{"compound": "Lu2Se3", "space_group": "R-3c, no. 167", "method": "HSE06@PBE", "calculated band-gap energy [eV]": 2.91}
{"compound": "Ga2AlN3", "space_group": "P6_3mc, no. 186", "system": "+1.12% shear, axes [0001] and [11-20]", "method": "PBE0@PBE", "calculated band-gap energy [eV]": 4.50, "observed": "Ga2AlN3 (alloy, P63mc): band gap 4.09 eV (film, photoluminescence peak)"}
{"compound": "MgZn2Te3", "space_group": "Cm, no. 8", "method": "PBEsol+D3(BJ)", "calculated band-gap energy [eV]": 1.24}
{"compound": "ordered KTa0.5Nb0.5O3", "space_group": "R3m, no. 160", "system": "under biaxial strain of +3% in the (0001) plane", "method": "HSE06", "calculated band-gap energy [eV]": 3.84, "observed": "unstrained KTa0.5Nb0.5O3 (alloy): band gap 3.6 eV"}
{"compound": "PtNi2Al3", "space_group": "Fmm2", "method": "r2SCAN", "calculated band-gap energy [eV]": 0.00}
{"compound": "LaAlO3", "space_group": "Imma, no. 74", "system": "P = 8 GPa", "method": "PBE+D3", "calculated band-gap energy [eV]": 3.70, "observed": "LaAlO3 (amorphous) at ambient pressure: band gap 5.6 eV"}
{"compound": "Hf2TiN2O", "space_group": "I4/mmm, no. 139", "system": "P = 16 GPa", "method": "r2SCAN", "calculated band-gap energy [eV]": 0.00}
{"compound": "AlB7P8", "space_group": "Imm2, no. 44", "system": "P = 1 GPa", "method": "PBE+D3(BJ)", "calculated band-gap energy [eV]": 0.00}
{"compound": "vacancy-ordered double perovskite Cs2WCl6", "method": "r2SCAN", "calculated band-gap energy [eV]": 0.00}
{"compound": "ZnMn2O4", "space_group": "Imma, no. 74", "method": "PBE", "calculated band-gap energy [eV]": 0.00, "observed": "ZnMn2O4 (spinel, I41/amd): band gap 1.7 eV (p-type)"}
{"compound": "WTi3O8", "space_group": "Cmmm, no. 65", "method": "HSEsol", "calculated band-gap energy [eV]": 0.00}
{"compound": "ordered PbZr0.5Ti0.5O3", "space_group": "I4mm, no. 107", "system": "+2% strain applied along the [100] axis", "method": "PBE", "calculated band-gap energy [eV]": 2.29}
{"compound": "Ca2RuNbO6", "space_group": "P4/mmm, no. 123", "system": "P = 1.5 GPa", "method": "r2SCAN", "calculated band-gap energy [eV]": 0.00}
{"compound": "CrMo3O12", "space_group": "Pm, no. 6", "method": "HSE03", "calculated band-gap energy [eV]": 2.01}
{"compound": "ordered Sn0.5Ge0.5S", "space_group": "P2_1/m, no. 11", "system": "constrained to the SnGeSe2 lattice", "method": "HSE06@PBE", "calculated band-gap energy [eV]": 1.86}
{"compound": "BN", "system": "sheet, -2.4% uniaxial strain along a shortest lattice vector", "method": "HSEsol", "calculated band-gap energy [eV]": 5.72}
{"compound": "ZrTaC2", "space_group": "Pmm2, no. 25", "system": "under biaxial strain of +0.5% in the (010) plane", "method": "PBE", "calculated band-gap energy [eV]": 0.00}
{"compound": "CdCo3O4", "space_group": "Pm-3m, no. 221", "method": "PW91", "remark": "not the ground state", "calculated band-gap energy [eV]": 0.00}
{"compound": "ordered Hg0.5Zn0.5Se", "space_group": "P3m1, no. 156", "method": "HSE06", "calculated band-gap energy [eV]": 0.62}
{"compound": "InAlSbAs", "space_group": "Pmm2", "method": "GW (G0W0 from PBEsol)", "calculated band-gap energy [eV]": 0.63}
{"compound": "LaYRh6Ga4", "space_group": "P6/mmm, no. 191", "method": "r2SCAN", "calculated band-gap energy [eV]": 0.00}
{"compound": "Bi2O2S", "space_group": "I4/mmm, no. 139", "system": "constrained to the Bi2O2Se lattice", "method": "HSE06", "calculated band-gap energy [eV]": 1.30}
{"compound": "ScAlO3", "space_group": "Cm", "method": "mBJ", "calculated band-gap energy [eV]": 5.28}
{"compound": "wurtzite ZnO", "space_group": "P63mc", "method": "PBEsol", "calculated band-gap energy [eV]": 0.65, "observed": "band gap 3.2 eV (300 K)"}